First-principles data

According to PBEsol, Hf2V2CN3 (space group C2/m) (+2% biaxial strain in the (100) plane) has a V/N of 10 Å3/atom.
According to PBEsol, Pb2STe (space group Pm) has a V/N of 31 Å3/atom.
According to MACE-MPA-0 (machine-learned potential), the barium magnesium selenide BaMgSe2 (space group R-3m) (at 6 GPa) has a V/N of 26 Å3/atom.
At the PET-OMat-S (machine-learned potential) level, GaBP2 (space group R3m) (+1.6% biaxial strain in the (0001) plane) shows a V/N of 16 Å3/atom.
According to PBE, HfNb2CN2 (space group I4mm) has a V/N of 11 Å3/atom.
At the PBE level, CuAu-ordered Ga0.5Al0.5N (-1.5% biaxial strain in the (110) plane) shows a V/N of 11 Å3/atom.
At the PBEsol level, the lead lanthanum tantalum oxide Pb2LaTaO6 (space group C2/m) shows a V/N of 15 Å3/atom.
At the PBE level, intermetallic CuAl3 (space group Pm-3m) shows a V/N of 15 Å3/atom.
According to PBEsol, Al6Sb5As (space group Pm) has a V/N of 28 Å3/atom.
At the PBE+U level, the thulium europium nickel arsenide TmEuNiAs2 (space group P63mc) shows a V/N of 22 Å3/atom.
According to PET-OMat-S (machine-learned potential), intermetallic NiFe (space group Pm-3m) has a V/N of 11 Å3/atom. Experiment gives NiFe (P4/mmm) a volume of 11.49 Å³/atom (diffraction).
According to rev-vdW-DF2+U, EuAl4 (space group I4/mmm) has a V/N of 21 Å3/atom.
At the PBE level, the hafnium zirconium tin oxide HfZrSnO6 (space group P3m1) (at 7.5 GPa) shows a V/N of 11 Å3/atom.
At the PET-OMAD-S (machine-learned potential) level, La2Al3In (space group Pmm2) (+1% biaxial strain in the (001) plane) shows a V/N of 25 Å3/atom.
According to PET-OMat-S (machine-learned potential), the calcium ruthenium oxide Ca2RuO4 (space group Cmce) (+2% biaxial strain in the (001) plane) has a V/N of 13 Å3/atom. Experiment gives unstrained Ca2RuO4 (Pbca) a volume of 12.69 Å³/atom (diffraction).
According to PBEsol, HfSiC2 (space group Cm) has a V/N of 13 Å3/atom.